Formula, Symmetry, Case, experiment, Theory, Calculated band gap Eg [eV]
WCoB, No. 62, -, -, r2SCAN+rVV10, 0.00
ZnGaPS, No. 31, -, -, HSE06, 2.72
Zn2InSbN4, No. 82, -, -, r2SCAN+rVV10, 0.37
Li4CdGe2Te3Se4, C2, -, -, HSE06, 2.42
KNa11BiNb3O16, No. 8, -, -, HSE06, 3.95
Ca3As2, Fddd, no spin, -, r²SCAN, 0.60
Li3VO4 (lithium orthovanadate), No. 121, -, "Li3VO4 (Pmn21): optical gap 3.87 eV (single crystal, UV-visible transmission edge)", HSE06, 5.74
HfTaNbC3, No. 12, -, -, r²SCAN, 0.00
LiInSeS, No. 164, -, -, HSE06, 1.88
Li2MgSiTe4, No. 121, -, -, r2SCAN+rVV10, 1.81
Ga2AlN3, No. 115, -, "Ga2AlN3 (alloy, P63mc): band gap 4.09 eV (film, photoluminescence peak)", HSE06, 3.33
PbSiC2, No. 33, -, -, r²SCAN, 1.86